Computed values

crystal & symmetry & case & lab value & method & remark & volume [Å3/atom] \\
\hline
NiCoO$_{2}$ & #166 & +0.75% axial strain in the [0001] direction & - & PET-OMat-S (machine-learned potential) & - & 9.7 \\
body-centered cubic Mo & - & under an applied pressure of 3 GPa & Mo (Im-3m) at ambient pressure: volume = 15.57 Å³/atom (diffraction) & CHGNet 0.3.0 (machine-learned potential) & - & 15.7 \\
Cr$_{2}$F$_{5}$ & #15 & - & volume = 12.87 Å³/atom (diffraction) & LDA & - & 11.7 \\
AlGa$_{5}$N$_{6}$ & #146 & - & - & PET-OMat-S (machine-learned potential) & - & 11.6 \\
ordered Si$_{0.5}$Sn$_{0.5}$ & #44 & -2% axial strain in the [100] direction & - & PET-OMat-S (machine-learned potential) & - & 27.6 \\
HfSSe & P3m1 & - & - & rev-vdW-DF2 & - & 23.2 \\
InBiS2 & P-6m2 & - & - & GGA-PBEsol & - & 27.7 \\
TiWCo4 & R-3m & - & - & GGA-PBEsol & - & 11.7 \\
Al$_{2}$Sc$_{5}$N$_{7}$ & #12 & under biaxial strain of -1% in the (001) plane & - & PET-OMat-S (machine-learned potential) & - & 10.6 \\
Bi$_{2}$Sn$_{2}$Ni$_{3}$ & #12 & under biaxial strain of +4.5% in the (001) plane & - & GGA-PBEsol & doubtful: the cell's symmetry or starting geometry may have kept it from a lower structure & 19.9 \\
Co$_{2}$VTiSi$_{2}$ & #26 & - & - & PET-OMat-S (machine-learned potential) & - & 12.5 \\
CuAg$_{2}$Co$_{5}$ & #156 & under biaxial strain of -1.5% in the (0001) plane & - & GGA-PBEsol & - & 12.0 \\